How well do first-principles methods describe MoO2(HPO4)·H2O (P21/m)?

### Volume
| source | value | notes |
|---|---|---|
| expt. | 11.65 Å³/atom | diffraction |
| r²SCAN+rVV10 | 11.46 Å³/atom | calculated |
| r²SCAN+D4 | 11.56 Å³/atom | calculated |